Crystal & Space group & Case & expt. & Theory & Result \\
\hline
cubic Ge4 In3 Rh3 & Im$\bar{3}$m & - & - & r²SCAN & calculated density 8.60 g cm⁻³; formation energy with respect to competing phases -22 meV atom⁻¹; atomization energy per atom 4.31 eV atom⁻¹; D(E$_{F}$) 0.25 per eV per atom \\
orthorhombic S4 Sr1 Ti1 Tl2 & P2$_{1}$2$_{1}$2 & (011) surface & - & r²SCAN+rVV10 & ionization potential (IP) 5.5 eV \\
orthorhombic Au3 Ba2 Ga5 & Ibam & - & - & r²SCAN & volume 23 Å³ per atom \\
WO3 & P21/c & temperature: 900, bands: hse06, carriers: electrons, doping: 19 & - & strained cells' levels (r²SCAN, without spin-orbit coupling) & deformation potential Ξ of the conduction band 5.4 eV \\
calcite-type ScBO$_{3}$ & - & - & bulk modulus = 166 GPa (synchrotron powder XRD in a diamond anvil cell at room temperature) & r²SCAN & bulk modulus 176 GPa \\
tetragonal Cd1 Cs4 Sn2 Zn1 & P4$_{2}$/m & - & - & r²SCAN+rVV10 & volume 45 Å³ per atom \\
trigonal C4 Li1 O2 Ti5 & P$\bar{3}$m1 & (0001) surface & - & r²SCAN & surface energy σ 1.0 J/m^2 \\
tetragonal As1 Ir2 Lu1 Sb1 V1 & P$\bar{4}$m2 & temperature: 300 & - & Boltzmann equation in PET-MAD, on a structure that the potential relaxed and DFT didn't & average lattice thermal conductivity at 300 K from the Boltzmann transport equation with a machine-learned potential 5.26 W/mK; maximum directional lattice thermal conductivity κ$_{lat}$ at T = 300 K (BTE with MLIP force constants) 5.60 W/mK; phonon thermal conductivity κ$_{ph}$ in the direction where it is lowest, from the Boltzmann equation with an ML potential at 300 K 4.59 W/mK; ratio of maximum to minimum directional lattice thermal conductivity at 300 K from the Boltzmann transport equation with a machine learning interatomic potential 1.22; direction-averaged LTC in the isotopically pure limit at 300 K (MLP-based phonon BTE) 5.27 W/mK; avg. phonon linewidth/frequency (300 K, BTE, ML potential) 1.13 % \\
tetragonal As8 Mg2 Si5 & P$\bar{4}$ & - & - & r²SCAN & net magnetic moment μ 0.0 Bohr magnetons per atom \\
tetragonal N4 Pt1 Sc6 & I4/mmm & (110) surface & - & r²SCAN & surface energy σ 1.2 J/m^2 \\
orthorhombic CH$_{2}$BN & Pmm2 & - & - & r²SCAN+rVV10 & formation energy -0.7 eV atom⁻¹ \\
WO2 & P63/mmc & - & WO2 (monoclinic, P21/c): density = 10.82 g/cm³ (X-ray density) & r²SCAN+U & calculated density 9.95 g cm⁻³; formation energy with respect to competing phases 163 meV atom⁻¹ \\
orthorhombic S1 Se1 Sn2 & Pmn2$_{1}$ & temperature: 300 & - & r²SCAN+rVV10 & lattice thermal conductivity κ$_{L}$ in the c direction at 300 K from the phonon BTE with the r2SCAN functional 1.47 W/mK \\
hexagonal Ba1 Mg1 Mo3 O8 & P6$_{3}$mc & - & - & r²SCAN+U & net magnetic moment μ 0.0 Bohr magnetons per atom \\
orthorhombic H2 P1 Pd6 & Pmma & spin-orbit: if heavy & - & isotropic Eliashberg theory in r²SCAN & superconducting transition temperature from isotropic Eliashberg theory 6.9 K \\
HoCo2B2 & I4/mmm & - & - & r²SCAN & volume 12 Å³ per atom \\
columbite-type MgNb$_{2}$O$_{6}$ & - & - & - & r²SCAN & ion-clamped dielectric constant (r²SCAN) 4.56 \\
tetragonal Cu1 O1 Tl1 & I$\bar{4}$m2 & temperature: 300, bands: hse06, carriers: holes, doping: 19 & - & strained cells' levels (r²SCAN, without spin-orbit coupling) & valence-band deformation potential 1.3 eV \\
rhombohedral Al2 Be1 O9 Ta2 & R$\bar{3}$c & - & - & r²SCAN & volume 10 Å³ per atom \\
tetragonal Be4 Te5 Zn1 & I$\bar{4}$m2 & (101) surface & - & r²SCAN+rVV10 & surface energy σ 0.6 J/m^2 \\
In7As5S3 & R3m & temperature: 300, grain: 50 & - & r²SCAN & lattice thermal conductivity κ$_{L}$ in the c direction at 300 K from the phonon BTE with the r2SCAN functional 9.28 W/mK \\
tetragonal Ag2 Be1 S4 Sn1 & I$\bar{4}$ & - & - & r²SCAN & formation energy -0.5 eV atom⁻¹ \\
trigonal Ge1 Te2 Zn1 & P3m1 & - & - & r²SCAN+rVV10 & formation energy -0.2 eV atom⁻¹ \\
hexagonal Be4 Mo1 O7 & P6$_{3}$mc & - & - & r²SCAN & net magnetic moment μ 0.0 Bohr magnetons per atom \\